Simulation summary

D03 GaMn3 [#225]
functional: GGA-PBEsol
remark: not the ground state
density of states within about 0.2 eV of the Fermi level: 1.366 states/eV per atom
mean Fermi velocity: 1.535 10⁵ m/s
spin polarisation near the Fermi level: 29.86 %
shear modulus (Hill average): 87.10 GPa
Young's modulus (Hill average): 231.6 GPa
largest spin moment on one atom: 1.181 μB
measured: GaMn3 (I4/mmm): ordered moment = 3 μB (powder, for Mn, neutron diffraction)

Ni2VTe6 [#12], P = 1.5 GPa
functional: r2SCAN+D3(BJ)
density of states within about 0.2 eV of the Fermi level: 0.338 states/eV per atom
spin polarisation near the Fermi level: 23.90 %
largest spin moment on one atom: 1.952 μB

UAg2Ge2 [I4/mmm]
functional: r²SCAN
density of states within about 0.2 eV of the Fermi level: 0.384 states/eV per atom
spin polarisation near the Fermi level: 45.48 %
largest spin moment on one atom: 2.697 μB

ZnRu4Mo3 [#166]
functional: r²SCAN
density of states within about 0.2 eV of the Fermi level: 1.022 states/eV per atom